Computed values

hexagonal BaIn$_{2}$O$_{4}$ (barium indium oxide) [P6$_{3}$22]
functional: LDA
volume: 18 Å³ per atom
experimental value: BaIn2O4 (P21/c): volume 14.68 Å³/atom (diffraction)